Simulation summary

Ba2Cr3CoAs4 (C2/m) by r2SCAN meta-GGA => calculated band gap 0.0 eV
Be4OF6 (P63mc) by DD-r²SCANH => calculated band gap 14.6 eV
LaCu2AuSi (I4mm) by r2SCAN meta-GGA => total magnetic moment per atom 0.0 Bohr magnetons per atom
KAlP2S6 (Fdd2) by r2SCAN meta-GGA => formation energy from the elements -0.8 eV atom⁻¹
LiBaYSe3 (P21/m) by r²SCAN+rVV10 => formation energy from the elements -2.1 eV atom⁻¹
CaN (R-3m) by HSE06 hybrid DFT => volume 16 Å³/atom
MgCdPN3 (P21) by HSEsol => calculated band gap 3.1 eV
PrIr2O6 (P-31m) by DFT (PBE) (remark: 4f moments left out) => total magnetic moment per atom 0.0 Bohr magnetons per atom
CrMnAs (F-43m) by r2SCAN meta-GGA => total magnetic moment per atom 0.0 Bohr magnetons per atom
MgVSi2O6 (R3) by r²SCAN+U => formation energy from the elements -2.8 eV atom⁻¹
schiavinatoite (NbBO4) by DFT (PBE) => volume 9 Å³/atom; vs measured: volume = 8.81 Å³/atom (diffraction)
PtO2 (I4/m) by HSE06+D3 => calculated band gap 2.3 eV; vs measured: PtO2 (P-3m1): band gap = 1.3 eV (film, optical)